{"compound": "VSn2S2Se4", "space_group": "P3m1", "method": "r²SCAN+rVV10", "remark": "without LO-TO splitting", "highest zone-center phonon frequency [cm⁻¹]": 334}
{"compound": "orthorhombic AsF3 (arsenic trifluoride)", "space_group": "Pna21, no. 33", "system": "at p = 4.5 GPa", "method": "PET-MAD-S 1.6+D3(BJ) (machine-learned potential)", "remark": "without LO-TO splitting", "highest zone-center phonon frequency [cm⁻¹]": 682}
{"compound": "monoclinic I2Br", "space_group": "C2, no. 5", "system": "uniaxial strain ε = +1% along [010]", "method": "vdW-DF-C09", "remark": "without LO-TO splitting", "highest zone-center phonon frequency [cm⁻¹]": 171}
{"compound": "Ba2ZrTiN4", "space_group": "I-4", "system": "on the lattice of Ba2HfZrN4", "method": "PBEsol", "remark": "without LO-TO splitting", "highest zone-center phonon frequency [cm⁻¹]": 777}
{"compound": "Ti2Nb4C3", "space_group": "P-3m1", "method": "PET-OMAD-S (machine-learned potential)", "remark": "without LO-TO splitting", "highest zone-center phonon frequency [cm⁻¹]": 643}
{"compound": "tetragonal SnPb6Se7", "space_group": "I4/mmm, no. 139", "method": "SevenNet-0 (machine-learned potential)", "remark": "without LO-TO splitting", "highest zone-center phonon frequency [cm⁻¹]": 130}
{"compound": "Sr2Ag", "space_group": "Pnnm", "method": "r2SCAN", "remark": "without LO-TO splitting", "highest zone-center phonon frequency [cm⁻¹]": 124}
{"compound": "chalcopyrite copper gallium diselenide", "system": "at p = 0.5 GPa", "method": "PET-OMAD-S (machine-learned potential)", "remark": "without LO-TO splitting", "highest zone-center phonon frequency [cm⁻¹]": 242, "experiment": "CuGaSe2 (I-42d) at ambient pressure: highest zone-centre phonon = 257 cm⁻¹ (polarised infrared reflectivity)"}
{"compound": "CaIn2SnO6", "space_group": "R3", "system": "-0.75% biaxial strain in the (10-10) plane", "method": "PBEsol", "remark": "without LO-TO splitting", "highest zone-center phonon frequency [cm⁻¹]": 600}
{"compound": "tetragonal GaIr2Hf", "space_group": "I4/mmm, no. 139", "system": "under biaxial strain of -0.8% in the (001) plane", "method": "PET-OMat-S (machine-learned potential)", "remark": "without LO-TO splitting", "highest zone-center phonon frequency [cm⁻¹]": 195}
{"compound": "tetragonal In4CuAu", "space_group": "P4/mmm, no. 123", "method": "PBEsol", "remark": "without LO-TO splitting", "highest zone-center phonon frequency [cm⁻¹]": 165}
{"compound": "tetragonal ZnIr3", "space_group": "P4/mmm, no. 123", "method": "PBEsol", "remark": "without LO-TO splitting", "highest zone-center phonon frequency [cm⁻¹]": 215}